Computed values

Task: estimate the DFT-PBE result for LaPO4 (P21/c).
Answer: volume 13.2 Å³/atom
In the lab, LaPO4 (P21/c) shows a volume of 12.66 Å³/atom (diffraction).

Task: estimate the RPBE result for intermetallic Lu5Sn3 (P63/mcm).
Answer: volume 27.4 Å³/atom

Task: estimate the PET-MAD (a learned potential that was trained on r2SCAN), at its own relaxed structure and not DFT's result for intermetallic PdGa (P213).
Answer: volume 14.7 Å³/atom
As measured, it has a volume of 14.68 Å³/atom (295 K, diffraction).

Task: estimate the r2SCAN+rVV10 result for YTe3 (Cmcm).
Answer: volume 30.0 Å³/atom

Q: What does r2SCAN+D3 give for orthorhombic B2Os?
A: The volume is 9.1 Å³/atom.
When B2Os (Pmmn) is measured, the volume is 9.18 Å³/atom (diffraction).

Task: estimate the hybrid DFT (HSE06) result for orthorhombic InLaO3 (Pnma).
Answer: volume 14.0 Å³/atom
Experimentally, it has a volume of 13.97 Å³/atom (295 K, diffraction).

Task: estimate the r2SCANh result for BiP2S7Tl2 (C2/c).
Answer: volume 26.6 Å³/atom
Measurements on it find a volume of 25.30 Å³/atom (175 K, diffraction).

Q: What does BEEF-vdW give for vanadium germanide (V5Ge3) (I4/mcm)?
A: The volume is 13.9 Å³/atom.
Experimentally, V5Ge3 (P63/mcm) has a volume of 14.23 Å³/atom (diffraction).

Task: estimate the PBEsol, at 300 K with vibrations, on the crystal relaxed again in that result for V2GeC (P63/mmc).
Answer: volume 11.7 Å³/atom

Task: estimate the optB88-vdW result for intermetallic TaMn2 (P63/mmc).
Answer: volume 13.1 Å³/atom
In experiments on TaMn2 (P63/mmc), the volume is 13.26 Å³/atom (diffraction).

Task: estimate the r2SCANh result for D022 Pd3Ta.
Answer: volume 15.1 Å³/atom
In experiments on it, the volume is 15.01 Å³/atom (diffraction).

Q: What does r2SCAN+D3 give for HoN (Fm-3m)?
A: The volume is 14.1 Å³/atom.
In experiments on HoN (Fm-3m), the volume is 14.47 Å³/atom (diffraction).

Q: What does PBEsol, at 300 K with vibrations, on the crystal relaxed again in that give for thenardite-type Cd2O4Si?
A: The volume is 12.6 Å³/atom.

Q: What does DFT (LDA) give for hexagonal close-packed Tm?
A: The volume is 27.2 Å³/atom.
When Tm (P63/mmc) is measured, the volume is 30.10 Å³/atom (diffraction).

Task: estimate the optB86b-vdW result for Cs2W3O9(TeO3) (P63).
Answer: volume 16.1 Å³/atom
Measurements on it find a volume of 16.03 Å³/atom (296 K, diffraction).

Task: estimate the B3LYP result for intermetallic RhGa3 (P42/mnm).
Answer: volume 18.3 Å³/atom
When RhGa3 (Cmc21) is measured, the volume is 15.56 Å³/atom (diffraction).